Band gap, by material and method

### rock-salt EuS (Fm-3m)
| source | value | notes |
|---|---|---|
| PBE0 | 1.42 eV | calculated |
| r²SCAN | 0.00 eV | calculated |
| LDA | 0.00 eV | calculated |
| lab | 1.65 eV | optical gap, rock salt, 4f-5d transition |
| lab | 1.7 eV | NaCl type |
| lab | 1.64 eV | optical gap, 298 K, absorption edge, optical absorption |
| lab | 1.72 eV | NaCl-type (B1), powder, 300 K, optical absorption |

### Os2Si3 (Pbcn)
| source | value | notes |
|---|---|---|
| PBEsol | 0.83 eV | calculated |
| PBE0 | 2.13 eV | calculated |
| PBE | 0.84 eV | calculated |
| lab | 2.3 eV | orthorhombic |

### Rb2AgPS4 (P-1)
| source | value | notes |
|---|---|---|
| r²SCAN | 2.70 eV | calculated |
| HSEsol | 3.33 eV | calculated |
| PBEsol | 2.19 eV | calculated |
| lab | 2.6 eV | 298 K, diffuse reflectance |

### C14H8S2 (P21/c)
| source | value | notes |
|---|---|---|
| r²SCAN | 2.79 eV | calculated |
| GW (G0W0 from PBEsol) | 4.27 eV | calculated |
| LDA | 2.53 eV | calculated |
| lab | 3.25 eV | optical gap, powder, absorption edge in diffuse reflectance |

### HgS (P3121)
| source | value | notes |
|---|---|---|
| HSE06 | 2.86 eV | calculated |
| r²SCAN | 0.00 eV | calculated |
| LDA | 0.00 eV | calculated |
| lab | 2.1 eV | cinnabar (alpha), direct |
| lab | 2.0 eV | α (cinnabar, hexagonal) |
| lab | 2.27 eV | roughly, an optical gap, at an unstated temperature |
| lab | 2.03 eV | α, direct |

### α-Cs3Sb2Cl9 (P321)
| source | value | notes |
|---|---|---|
| PBE | 2.44 eV | calculated |
| LDA | 2.02 eV | calculated |
| HSE06 | 3.05 eV | calculated |
| lab | 2.86 eV | optical gap, single crystal, 295 K, UV-vis absorption edge |
| lab | 2.96 eV | optical gap, powder, diffuse reflectance |

### Bi2O3 (P-421c)
| source | value | notes |
|---|---|---|
| HSE06 | 2.68 eV | calculated |
| PBE | 1.65 eV | calculated |
| LDA | 1.57 eV | calculated |
| lab | 2.58 eV | β, indirect |
| lab | 2.27 eV | optical gap, from a Tauc plot for an indirect gap, at an unstated temperature, by diffuse reflectance, on a powder |

### TlGaTe2 (I4/mcm)
| source | value | notes |
|---|---|---|
| GW (G0W0 from PBE) | 1.10 eV | calculated |
| PBE | 0.54 eV | calculated |
| r²SCAN | 0.88 eV | calculated |
| lab | 0.84 eV | thermal gap from electrical transport |

### fcc Rh
| source | value | notes |
|---|---|---|
| LDA | 0.00 eV | calculated |
| HSE06 | 0.00 eV | calculated |
| PBE | 0.00 eV | calculated |
| lab | 0 eV | a metal, no gap |

### LaFeSiH (P4/nmm)
| source | value | notes |
|---|---|---|
| r²SCAN | 0.00 eV | calculated |
| PBEsol | 0.00 eV | calculated |
| lab | 0 eV | ZrCuSiAs type, a metal, no gap |

### CePd2In (P63/mmc)
| source | value | notes |
|---|---|---|
| PBE | 0.00 eV | calculated |
| HSE06 | 0.00 eV | calculated |
| r²SCAN | 0.00 eV | calculated |
| lab | 0 eV | a metal, no gap |

### filled skutterudite CeFe4As12
| source | value | notes |
|---|---|---|
| r²SCAN | 0.00 eV | calculated |
| lab | 0.01 eV | filled skutterudite, polycrystal, resistivity |

### ceria (CeO2)
| source | value | notes |
|---|---|---|
| mBJ | 2.04 eV | calculated |
| PBE0 | 4.35 eV | calculated |
| r²SCAN | 2.20 eV | calculated |
| lab | 3.2 eV | bulk |
| lab | 3.19 eV | - |

### orthorhombic Ag2CrO4
| source | value | notes |
|---|---|---|
| PBEsol | 1.13 eV | calculated |
| LDA | 0.97 eV | calculated |
| HSE06 | 2.48 eV | calculated |
| lab | 1.82 eV | orthorhombic, powder, UV-vis diffuse reflectance |
| lab | 1.75 eV | powder |
| lab | 1.76 eV | orthorhombic, powder, UV-vis diffuse reflectance |

### L12 LaPd3
| source | value | notes |
|---|---|---|
| PBEsol | 0.00 eV | calculated |
| PBE | 0.00 eV | calculated |
| HSE06 | 0.00 eV | calculated |
| lab | 0 eV | a metal, no gap |

### perovskite SrTaO2N (I4/mcm)
| source | value | notes |
|---|---|---|
| r²SCAN | 1.20 eV | calculated |
| GW (G0W0 from r2SCAN) | 2.16 eV | calculated |
| HSE06 | 2.03 eV | calculated |
| lab | 2.1 eV | tetragonal perovskite, powder, diffuse reflectance |
| lab | 2.2 eV | optical gap, perovskite, diffuse reflectance |